PBE+D3(BJ) gives a freestanding sheet of ordered GaSe0.5S0.5 [No. 160] (layer count 1) an average nearest-neighbor distance of 2.420 Å, a thickness between the outermost atoms of 4.750 Å and a lattice constant a of 3.691 Å. PBEsol gives Co3NiH4 [No. 221] a heat of formation of -0.05 eV atom⁻¹. PBE gives a (010)-oriented InSb surface [No. 59] (d_slab = 9.0 Å) (remark: doubtful) a DOS within ~0.2 eV of E_F of 0.439 states/eV per atom. HSE06 gives a film with its surfaces parallel to the (001) planes of PbF2 (about 8 Å thick, with strontium in place of the outermost lead) an electron affinity of 1.40 eV. PBEsol+D3(BJ) predicts that a (100)-oriented BaBiO2Cl surface [No. 63] (d_slab = 5.8 Å) has an ionization energy of 6.19 eV. PBE predicts that a (11-20)-oriented Ge3SSeTe surface [No. 156] (d_slab = 9.9 Å) (remark: doubtful: the cells may differ in a second way, such as a distortion that only some of them made, so their differences needn't come from the stated change) has a computed bandgap energy of 0.57 eV. PBE gives Heusler FeCo2Ge an average volume per atom of 11.8 Å^3/atom. PBE predicts that the (100) surface of orthorhombic ZnSiN2 [Pna21] (5.3 Å film) has an average nearest-neighbor distance of 1.729 Å, an extent of the slab's atomic coordinates along the surface normal of 3.681 Å and a min. internuclear distance of 1.660 Å. MACE-MPA-0 (machine-learned potential) predicts that Heusler MnNi2Sb [No. 225] has a heat of formation of -0.14 eV atom⁻¹. PBE gives the (100) surface of Ru2GeSi [P21] (4.8 Å film) an E_surf of 1.66 J m-2. PBEsol predicts that the (010) surface of Ta2O5 [Cmmm] (19.5 Å film) has an E_surf of 0.75 J m-2. PBEsol predicts that the (010) surface of Pt2Mo-type VNi2 [Immm] (8.8 Å film) has an average nearest-neighbor distance of 2.459 Å, an extent of the slab's atomic coordinates along the surface normal of 7.034 Å and a min. internuclear distance of 2.427 Å. PBE predicts that CsGaS2-mC16 [C2/c] has a heat of formation of -1.08 eV atom⁻¹. r2SCAN gives ThTl3 [No. 221] an average volume per atom of 27.7 Å^3/atom. HSE06@PBE gives the (010) surface of Si2GeN4 [P21/m] (7.4 Å film) an ionization energy of 6.71 eV. In the lab, ZnS (P63mc) shows a volume of 19.81 Å³/atom (diffraction). PET-OMat-S (machine-learned potential) predicts that ZnS [No. 136] has an average volume per atom of 21.2 Å^3/atom. PET-OMAD-S (machine-learned potential) gives ordered Sn0.625Si0.375 [No. 215] a heat of formation of 0.13 eV atom⁻¹. PBEsol gives a (11-20)-oriented Sn2SbBr surface [No. 187] (d_slab = 6.4 Å) an E_surf of 0.40 J m-2. r2SCAN+D3(BJ) gives a freestanding sheet of ordered WS0.5Se1.5 [No. 26] (layer count 1) (remark: doubtful) an electron affinity of 3.85 eV. Experiment gives Mg0.25Zn0.75O (alloy, P63mc) a band gap of 3.83 eV (film, optical absorption). PBE+D3(BJ) predicts that a (11-20)-oriented ordered Mg0.25Zn0.75O surface [No. 160] (d_slab = 8.1 Å) has a computed minimum direct band gap of 1.587 eV. PBE predicts that a sheet of In4TeSe2S [Cm] (1 layer) (remark: doubtful) has an electron affinity of 3.95 eV. LAK gives gallium-site germanium (site 2 of 2) in ordered Ga0.5Al0.5N [No. 156] (1 out of 8) (remark: doubtful: it includes the strain energy of another functional's geometry) a substitution energy of 3.22 eV. PBE+D3(BJ) gives BiSb3Se3Te3 [Pm] a computed bandgap energy of 0.15 eV. PBE+D3(BJ) predicts that a freestanding sheet of BiSbTe3 [No. 160] (2 ML) has an average nearest-neighbor distance of 3.051 Å, a thickness between the outermost atoms of 17.54 Å and a mean spacing of neighbouring layers of 10.08 Å. LDA predicts that ordered Mo0.5W0.5Si2 [No. 65] (remark: doubtful: it includes the strain energy of another functional's geometry) has a heat of formation of -0.51 eV atom⁻¹. PBEsol predicts that a (110)-oriented TiCo2Al surface [No. 123] (d_slab = 8.3 Å) has an average nearest-neighbor distance of 2.429 Å, an extent of the slab's atomic coordinates along the surface normal of 6.442 Å and a min. internuclear distance of 2.353 Å. PBE+D3(BJ) predicts that oxygen-site nitrogen (site 1 of 3) in SeO2 [No. 26] (1 out of 16) has a total spin magnetic moment of the cell of 1 μB and a maximum site-projected spin moment of 0.522 μB. PBE+D3(BJ) predicts that a freestanding sheet of TiSn3S7Se [No. 8] (2 ML) has a cleavage energy of 0.36 J m-2. r2SCAN predicts that a (101)-oriented beta-MoGe2 surface [No. 139] (d_slab = 12.4 Å) has a DOS within ~0.2 eV of E_F of 0.502 states/eV per atom. EAM (force field) predicts that Pd3Au [No. 225] has an average volume per atom of 15.6 Å^3/atom. HSE06@PBE predicts that a (11-20)-oriented K4ZnP2 surface [No. 166] (d_slab = 8.4 Å) has an ionization energy of 3.24 eV. r2SCAN predicts that a (010)-oriented Pb4SnS5 surface [No. 71] (d_slab = 5.8 Å) has an E_surf of 0.11 J m-2.